{"formula": "calcium nitride (Ca3N2)", "sg": "P-3m1", "case": "biaxial ε∥ = -1.2%, (10-10) plane", "xc": "hybrid DFT (HSE06)", "volume [Å^3/atom]": 17}
{"formula": "Ni2Ti", "sg": "Fd-3m", "case": "+0.8% [001] uniaxial strain", "xc": "DFT (LDA)", "mean density of states in a window of roughly ±0.2 eV centred on EF [states/eV per atom]": 1.332, "strain energy [meV atom⁻¹]": 0.508, "uniaxial stress σ (positive in tension) [GPa]": 1.686}
{"formula": "Ir2FeTa", "sg": "I-4m2", "xc": "HSE12s", "remark": "not the ground state", "volume [Å^3/atom]": 15}
{"formula": "cubic sodium antimonide", "xc": "vdW-DF-cx", "volume [Å^3/atom]": 27, "measured": "Na3Sb (P63/mmc): volume 29.48 Å³/atom (diffraction)"}
{"formula": "fluorite-type CoSi2", "sg": "Fm-3m", "xc": "DFT (r2SCAN)", "mean density of states in a window of roughly ±0.4 eV centred on EF [states/eV per atom]": 0.299, "VRH shear modulus G [GPa]": 86.46, "Hill-averaged Young's modulus [GPa]": 226.8, "elastic stiffness c11 [GPa]": 280.2, "elastic stiffness c12 [GPa]": 160.6, "elastic stiffness c44 [GPa]": 110.7, "measured": "Young's modulus 160 GPa, C11 225 GPa (single crystal, 298 K, ultrasonic), C12 138 GPa (single crystal, 298 K, ultrasonic), C44 84 GPa (single crystal, 298 K, ultrasonic)"}
{"formula": "Al2GaN2Sb", "sg": "P21", "case": "same cell size and shape as GaAl2N2As", "xc": "hybrid DFT (HSE06)", "calculated lowest direct band-gap energy E_dir [eV]": 2.009}
{"formula": "Cu2Br3Cl", "sg": "Pm", "xc": "PBEsol+D3(BJ)", "mean density of states in a window of roughly ±0.2 eV centred on EF [states/eV per atom]": 0.741, "spin polarisation near the Fermi level [%]": -3.50, "maximum local spin moment [μB]": 0.184}
{"formula": "Co2Ti2Dy", "sg": "I4/mmm", "case": "+1.5% [100] uniaxial strain", "xc": "DFT-PBEsol", "mean density of states in a window of roughly ±0.2 eV centred on EF [states/eV per atom]": 2.401, "spin polarisation near the Fermi level [%]": -63.56, "maximum local spin moment [μB]": 4.780, "strain energy [meV atom⁻¹]": 1.553, "uniaxial stress σ (positive in tension) [GPa]": 2.032}